Sb₅Te₄ [#164] | vdW-DF-cx | V/N: 31 Å³ per atom
Pr₃Ca₂As₄Br [#166] | r2SCAN+rVV10 | V/N: 28 Å³ per atom
BeCu₂SiSe₄ [#82] | DFT-r2SCAN | V/N: 20 Å³ per atom
GaMg₂ [#62] | DFT-r2SCAN | V/N: 20 Å³ per atom; vs experiment: GaMg2 (P-62c): volume = 20.15 Å³/atom (diffraction)
Cr₅O₁₂ [#198] | r2SCAN+U | V/N: 15 Å³ per atom
Sn₂TiHfO₆ [#146] | DFT-r2SCAN | V/N: 17 Å³ per atom
SrZnSn2O6 [R3] | DFT-HSE06 | V/N: 13 Å³ per atom
Tl₃Ca₄Li [#166] | DFT-r2SCAN | V/N: 29 Å³ per atom
MgBaGe [#129] | rev-vdW-DF2 | V/N: 28 Å³ per atom; vs experiment: volume = 28.42 Å³/atom (diffraction)
AlScCO [#164] | r2SCAN+rVV10 | V/N: 12 Å³ per atom; vs experiment: AlScCO (R-3m): volume = 11.55 Å³/atom (293 K, diffraction)
HfPt₂S₆ [#12] | r2SCAN+rVV10 | V/N: 21 Å³ per atom
AgGaAl [P3m1] | DFT-r2SCAN | V/N: 17 Å³ per atom
Au₆Sc₅LuSb₈ [#1] | r2SCAN+rVV10 | V/N: 22 Å³ per atom
Mo₄Tl₂O₁₃ [#173] | r2SCANh | V/N: 18 Å³ per atom
Pt₂MgBaO₆ [#12] | DFT-r2SCAN | V/N: 15 Å³ per atom
HgTl₂S₄ [#122] | r2SCAN+rVV10 | V/N: 27 Å³ per atom
InKP₂ [#4] | r2SCAN+rVV10 | V/N: 28 Å³ per atom
CuPbOSe [#139] | DFT-r2SCAN | V/N: 21 Å³ per atom
InSbSiO₆ [#149] | DFT-HSE06 | V/N: 11 Å³ per atom
Nb₂SnCoO₈ [#12] | r2SCAN+U | V/N: 12 Å³ per atom
Pb2ZrO6 [Cmmm] | DFT-HSE06 | V/N: 13 Å³ per atom
Bi₈Ba₇O₂₄ [#82] | DFT-r2SCAN | V/N: 17 Å³ per atom
Tc4Os4CN [R-3m] | DFT-r2SCAN | V/N: 12 Å³ per atom
Cr3GeB4 [P-6m2] | DFT-r2SCAN | V/N: 9 Å³ per atom
Cs4Dy3BiSe2S6 [R-3m] | DFT-r2SCAN | V/N: 30 Å³ per atom
Sn₂Ir₃Sb [#189] | DFT-r2SCAN | V/N: 20 Å³ per atom
SF₇B [#198], spin polarization neglected | r2SCAN+rVV10 | V/N: 19 Å³ per atom; vs experiment: SF7B (Pnma): volume = 13.77 Å³/atom (diffraction)
InSe [#9] | DFT-r2SCAN | V/N: 31 Å³ per atom
VZrPbLiO₆ [#146] | DFT-r2SCAN | V/N: 12 Å³ per atom
Ti6Ni17Si7 [Fm-3m] | DFT-r2SCAN | V/N: 12 Å³ per atom
Ti₂LiN₃ [#63] | DFT-r2SCAN | V/N: 11 Å³ per atom
AsP7 [R3] | DFT-HSE06 | V/N: 21 Å³ per atom